First-principles data

MoPt in P-6m2, -2% biaxial strain in the (0001) plane | DFT-r2SCAN | DOS within ~0.2 eV of EF: 0.710 states/eV per atom | average Fermi velocity: 6.102 10⁵ m/s
CdZnSn4O10 in Amm2 | PBEsol+U | calculated bandgap: 0.68 eV
Mg4CGe in P4/mmm | DFT-PBEsol | V/N: 17.3 Å3/atom
Sn2ZnTe3 in P-3m1 | DFT-PBE | formation energy per atom: -0.23 eV atom⁻¹
FeCo2Ni in Cmmm, -1% (001) biaxial strain | MACE-MPA-0 (machine-learned potential) | V/N: 11.1 Å3/atom
LiAgAu2Br8 in P-1 | SevenNet-0+D3(BJ) (machine-learned potential) (remark: without LO-TO splitting) | highest Γ-point phonon frequency: 234 cm-1
Al4TeSe2S in P31m | MACE-MPA-0+D3(BJ) (machine-learned potential) | V/N: 25.3 Å3/atom
K3SbTe4 in R3c, -0.8% uniaxial strain along [11-20] | MACE-MPA-0 (machine-learned potential) | V/N: 41.7 Å3/atom
Na4Au2SbAs in Amm2 | DFT-PBE | calculated minimum direct band gap: 0.349 eV
CuPt-type InAlP2 | HSE06@PBE | calculated bandgap: 2.05 eV; vs experiment: In0.5Al0.5P (zincblende random alloy, F-43m): smallest direct gap 2.6 eV (film, low-temperature optical absorption)
MgH2O2, two-dimensional structure | DFT-PBEsol | lowest zone-center optical phonon frequency (negative if imaginary): 273.9 cm-1
Zr3TiSiAl3 in Pm | PET-OMat-S (machine-learned potential) | V/N: 18.2 Å3/atom
AlNbRu6 in P4/mmm, +1.2% (001) biaxial strain | DFT-PBEsol | V/N: 14.0 Å3/atom
LaHfNO2 in I212121 | DFT-PBEsol | effective mass of electrons: 0.64 m_0
CrTiNbN3 in P-3m1, P-3m1-type order, 0% pairs of dissimilar atoms | DFT-PBEsol | V/N: 9.4 Å3/atom
Ge4S2SeTe in Pm, +1% (001) biaxial strain | HSE06@PBE | calculated minimum direct band gap: 0.618 eV